Task: estimate the DFT-PBEsol result for SrFeIrP2 (I-4m2, #119).
Answer: DOS within ~0.2 eV of EF 0.446 states/eV per atom, Hill shear modulus 54.78 GPa, Hill Young's modulus EH 139.1 GPa, elastic stiffness c11 239.8 GPa, elastic stiffness c12 90.47 GPa and elastic stiffness c13 58.30 GPa

Q: What does HISS+SOC give for TiRuAl4 (Cmmm, #65)?
A: The volume is 18 Å3/atom.

Q: What does DFT-r2SCAN give for Ag2Au2SnPbO4 (C2, #5) ((001) in-plane biaxial strain of +1%)?
A: The computed energy band gap is 1.1 eV.

Measurements on MoTe2 (P21/m) find a formation enthalpy of -84 kJ/mol, or -0.2902 eV/atom (powder, 298.15 K, quoted from O'Hare and Hope).
Task: estimate the rVV10 result for 2H-MoTe2 (P63/mmc, #194).
Answer: ΔHf -0.2 eV atom⁻¹

Q: What does r2SCAN+SOC give for LaYInAl (Imm2, #44)?
A: The computed energy band gap is 0.0 eV.

Q: What does DFT-PBEsol give for Cu2InSb2 (P-3m1, #164) (same cell size and shape as Zn2InSb2)?
A: The DOS within ~0.2 eV of EF is 0.463 states/eV per atom, the direction-averaged Drude plasma frequency is 5.718 eV, the bare in-plane plasma frequency ωp,ab is 5.918 eV, the ħω_p,c is 5.294 eV, the direction-averaged ρλ is 12.99 10⁻¹⁶ Ω m² and the resistivity–mean free path product in the basal plane is 12.10 10⁻¹⁶ Ω m².

Q: What does N12 give for Cu2CdTiS4 (I-42m, #121) (remark: doubtful)?
A: The hole effective mass (harmonic mean over directions) is 1.144 mₑ.

Q: What does DFT-HSE06 give for KMg4As3 (R-3m) (on the lattice of KMg4Sb3)?
A: The computed lowest direct band-gap energy E_dir is 0.864 eV.

Task: estimate the DFT-r2SCAN result for LaAu4In (F-43m, #216) (same cell size and shape as LaCu4In) (remark: without LO-TO splitting).
Answer: highest-frequency Γ mode without LO–TO splitting 319 cm^-1

Q: What does DFT-PBEsol give for ScPdSi (Pnma, #62)?
A: The volume is 16 Å3/atom.

Task: estimate the DFT-r2SCAN result for LuGaF6 (R-3, #148).
Answer: volume 14 Å3/atom

Q: What does DFT-PBEsol give for Cd2Zn3S2Se3 (Imm2, #44) (under uniaxial strain of -0.75% in the [010] direction) (remark: doubtful)?
A: The average ε∞ is 7.173 and the directionally averaged long-wavelength refractive index is 2.678.

Task: estimate the PET-OMAD-S (machine-learned potential) result for HgTlAlSeTe3 (P1, #1).
Answer: bulk modulus B 27 GPa

Task: estimate the DFT-r2SCAN result for CoInSb (F-43m, #216).
Answer: electron-phonon coupling strength λ 0.408 and electronic mean free path at room temperature 6.440 nm

Task: estimate the DFT (LDA) result for Co2N (Pnnm) (+0.8% biaxial strain in the (001) plane).
Answer: computed energy band gap 0.0 eV

Task: estimate the DFT-PBEsol result for TiSi2C3 (P63mc, #186) (under uniaxial strain of +2% in the [0001] direction).
Answer: volume 11 Å3/atom

Q: What does DFT-PBEsol give for AlRhF6 (R-3, #148) (under uniaxial strain of -3% in the [1-100] direction) (remark: without LO-TO splitting)?
A: The highest-frequency Γ mode without LO–TO splitting is 644 cm^-1.

Q: What does DFT (LDA) give for Al5AsSb4 (R3m, #160)?
A: The hole effective mass (harmonic mean over directions) is 0.174 mₑ.

Task: estimate the optB88-vdW result for TiCu3S4 (P-43m).
Answer: ΔHf -0.8 eV atom⁻¹

Task: estimate the DFT-r2SCAN result for Rb2SF4Br2 (I4/mmm, #139) (remark: doubtful).
Answer: electron band mass 0.51 mₑ

Task: estimate the DFT-HSE06 result for HgZnSSe (R3m, #160) ((0001) in-plane biaxial strain of -0.5%).
Answer: computed energy band gap 0.7 eV

Q: What does revPBE0 give for Mg3HgTe4 (P-43m)?
A: The computed energy band gap is 2.7 eV.

Task: estimate the PET-OMat-S (machine-learned potential) result for CoNi2Al (R-3m).
Answer: Hill shear modulus 73.89 GPa, Hill Young's modulus EH 193.3 GPa, elastic stiffness c11 273.1 GPa, elastic stiffness c12 119.3 GPa, elastic stiffness c13 94.08 GPa and elastic stiffness c33 357.9 GPa

Task: estimate the PET-OMat-S+D3(BJ) (machine-learned potential) result for Cd4S2SeTe (P3m1, #156).
Answer: Hill shear modulus 9.47 GPa, Hill Young's modulus EH 26.72 GPa, elastic stiffness c11 67.46 GPa, elastic stiffness c12 42.38 GPa, elastic stiffness c13 37.23 GPa and elastic stiffness c33 78.25 GPa